Bi8Ge3O18 (space group Cc)
functional: HSE06
calculated bandgap: 3.05 eV

LaMg2Si2 (space group P4/mmm)
functional: r²SCAN
magnetic moment per atom: 0.00 μB/atom

RuPd7Si4 (space group P-43m)
functional: r²SCAN
G-modulus: 60 GPa
Young's modulus E: 162 GPa

SiC (silicon carbide) (space group P-3m1)
functional: HSE06
calculated Eg^dir: 2.78 eV
crystallographic density Dx: 3.17 g/cm³
measured: SiC (6H, P63mc): density 3.22 g/cm³ (ceramic, commercial pressure-densified, proprietary additives); SiC (cubic, F-43m): smallest direct gap 6.0 eV (300 K)

Fe3AlSi5 (space group Cmm2)
functional: r²SCAN
crystallographic density Dx: 4.91 g/cm³
E_hull (compound itself excluded from the hull): 49 meV per atom
cohesive energy (E_coh): 4.78 eV atom⁻¹
density of states at the Fermi level: 0.23 per eV per atom

(100)-oriented RaAg2GeS4 surface (space group Ama2)
functional: r²SCAN+rVV10
specific surface energy: 0.62 J m⁻²

Li4WO5 (space group I4)
functional: r²SCAN
V/N: 8.8 Å³ per atom

CaLaCo2Al4 (space group P21/m)
functional: r²SCAN
magnetic moment per atom: 0.00 μB/atom

AlB2-type ThNi2
functional: r²SCAN
V/N: 18.1 Å³ per atom
measured: volume 17.34 Å³/atom (diffraction)

MgPd5Te (space group P4/mmm)
functional: GGA-PBEsol
V/N: 16.6 Å³ per atom

ZnSnN2 (zinc tin nitride) (space group P-4m2), (100) facet
functional: r²SCAN
remark: may be polar
specific surface energy: 1.95 J m⁻²

ScPt5Ga2 (space group Pbam)
functional: r²SCAN
formation enthalpy: -0.78 eV atom⁻¹